With HISS, we obtain for Ti4ZrRh [No. 123] a volume of 17 Å³ per atom.
Calculations on YbWF6 [No. 225] with r²SCAN yield a volume of 19 Å³ per atom.
Calculations on InGa2N2As [No. 156] (at a pressure of 15 GPa) with HSE06 yield a volume of 15 Å³ per atom.
With r²SCAN, we obtain for Sc2ZrIn [No. 123] ((001) in-plane biaxial strain of +2%) a volume of 23 Å³ per atom.
Calculations on CdZn2Se3 [No. 156] (at a pressure of 4.5 GPa) with WC yield a volume of 23 Å³ per atom.
With r²SCAN+rVV10, we obtain for YScIn2N4 [No. 12] ((001) in-plane biaxial strain of +2.4%) a volume of 13 Å³ per atom.
Calculations on scheelite-type ScVO4 [No. 88] with BEEF-vdW yield a volume of 11 Å³ per atom. Experiment gives ScVO4 (I41/amd) a volume of 11.72 Å³/atom (diffraction).
With PET-OMAD-S (machine-learned potential), we obtain for InGaPAs [P2221] a volume of 24 Å³ per atom.
With HSE06, we obtain for Hf2MoFe [No. 225] a volume of 17 Å³ per atom.
With MACE-MPA-0 (machine-learned potential), we obtain for AgZnSbO4 [I-4] a volume of 17 Å³ per atom.
With PBEsol, we obtain for beta-cristobalite SiO2 [No. 122] (uniaxial strain ε = +3% along [100]) a volume of 16 Å³ per atom. Measurements on unstrained SiO2 (P3121) find a volume of 12.58 Å³/atom (diffraction).
Calculations on LiZrIrSn [No. 216] with PET-MAD-S 1.6 (machine-learned potential) yield a volume of 17 Å³ per atom.
With PET-OMAD-S (machine-learned potential), we obtain for Mg3S2Se [No. 71] a volume of 18 Å³ per atom.
Calculations on wurtzite-stannite MgCu2SiSe4 (uniaxial strain ε = -2.4% along [010]) with r²SCAN yield a volume of 22 Å³ per atom. As measured, unstrained MgCu2SiSe4 (Pmn21) has a volume of 21.98 Å³/atom (293 K, diffraction).
Calculations on monoclinic NiP2 [No. 15] ((010) in-plane biaxial strain of +3%) with PET-OMat-S (machine-learned potential) yield a volume of 16 Å³ per atom. Measurements on unstrained NiP2 (C2/c) find a volume of 14.50 Å³/atom (diffraction).
With PET-MAD-S 1.6 (machine-learned potential), we obtain for CuAg7P4 [No. 215] a volume of 18 Å³ per atom.
Calculations on MoPt2 [No. 71] (uniaxial strain ε = -1% along [100]) with PET-OMat-S (machine-learned potential) yield a volume of 15 Å³ per atom. Experimentally, unstrained MoPt2 (Immm) has a volume of 14.77 Å³/atom (diffraction).
Calculations on CsYHgSe3 [No. 63] with HSE06 yield a volume of 32 Å³ per atom. In experiments on CsYHgSe3 (Cmcm), the volume is 30.65 Å³/atom (153 K, diffraction).
With HSE06, we obtain for HfAgGa [No. 187] a volume of 18 Å³ per atom.
With r²SCAN+rVV10, we obtain for GaBNAs [No. 38] a volume of 16 Å³ per atom.
Calculations on MoNb2TaC4 [No. 47] with PET-MAD-S 1.6 (machine-learned potential) yield a volume of 11 Å³ per atom.
Calculations on hcp Au with BEEF-vdW yield a volume of 19 Å³ per atom. Measurements on it find a volume of 17.77 Å³/atom (diffraction).
With PBEsol, we obtain for Sc6Al2CN [Fm-3m] (+1.2% uniaxial strain along [111]) a volume of 17 Å³ per atom.
Calculations on BaPt3B2 [No. 191] with PBEsol yield a volume of 15 Å³ per atom.